First-principles data

TaSiAs (P4/nmm) by optB88-vdW -> mean atomic volume 17 Å³ per atom [experimental value: volume = 16.03 Å³/atom (diffraction)]
CoIr<sub>2</sub>Si<sub>6</sub> (P-3m1) by SCAN -> mean atomic volume 14 Å³ per atom
Hf<sub>2</sub>SnPtS<sub>8</sub> (C2/m) by hybrid DFT (HSE06) -> mean atomic volume 23 Å³ per atom
CdS (P63mc) by Stillinger-Weber (force field) -> mean atomic volume 25 Å³ per atom [experimental value: CdS (F-43m): volume = 24.81 Å³/atom (diffraction)]